Calculations on IrGe (Pnma) with r2SCAN yield a cell volume per atom of 15.7 Å³/atom. In the lab, it shows a volume of 15.37 Å³/atom (diffraction). With PBEsol, we obtain for Ta₂W₅ (C2/m) (+1% biaxial strain in the (001) plane) a computed electronic band gap of 0.00 eV. With optB88-vdW, we obtain for ReSnTeS₂Se (Cm) an electronic DOS in a window of about ±0.4 eV centered on the Fermi energy of 0.406 states/eV per atom. Calculations on ZrSnSSe₃ (Cm) with rev-vdW-DF2 yield a cell volume per atom of 25.7 Å³/atom. Calculations on Ta2VO6 (P42/mnm) (+3% biaxial strain in the (001) plane) with HSE06 (remark: not the ground state) yield a computed electronic band gap of 1.23 eV. With HSE06+D3, we obtain for NbF5 (P4/n) (at 1.5 GPa) a me* of 2.88 mₑ. With PET-OMat-S (machine-learned potential), we obtain for KNaMnH6 (P4/nmm) a ΔEf of -0.09 eV/atom. With HSE06, we obtain for Ba₄Sn (I4/m) (remark: without LO-TO splitting) a maximum zone-center phonon frequency (no LO-TO splitting) of 100 1/cm. Calculations on TlNO₂ (thallous nitrite) (P3₁21) (-1.2% biaxial strain in the (0001) plane) with HSE06 (remark: doubtful) yield a harmonic mean of the directional hole effective masses of 1.693 mₑ. Calculations on Ag2Ge3 (P63/mmc) with r2SCAN (remark: doubtful: it relaxed to a cell whose proportions differ from the given one's by over 8%) yield an electronic DOS in a window of about ±0.2 eV centered on the Fermi energy of 0.433 states/eV per atom. Calculations on ordered Ga₀.₃₇₅Al₀.₆₂₅P₀.₁₂₅As₀.₈₇₅ (Pm) with HSE06 yield a shortest center-to-vertex distance in the P coordination polyhedron of 2.380 Å and a maximum first-shell P–neighbour separation r_max of 2.414 Å. With HSE06@PBE, we obtain for NaTlGeF₆ (F-43m) a computed direct band gap of 6.464 eV.